Calculated properties

crystal, space group, case, theory, calculated band gap [eV], experiment
WCdAl2, I4/mmm, -, HSE, 0.00, -
ordered MgSn0.5Ge0.5O3, #12, -, r²SCAN, 3.18, -
GaSr5, #123, -, HISS, 0.00, -
TiZrO4, Pmc21, -, DD-r²SCANH, 5.52, "TiZrO4 (alloy, Pbcn): band gap = 3.65 eV (diffuse reflectance at room temperature)"
In2BNAs2, Cm, -, HSE, 0.00, -
ordered Hf0.5Ti0.5GeO4, #82, at a pressure of 2 GPa, r²SCAN+D3(BJ)-ATM, 3.05, -
MgRuNi2C, P4/mmm, -, PBEsol+DMFT, 0.00, -
Ga2Na2O2SSe, #6, -, mBJ, 4.44, -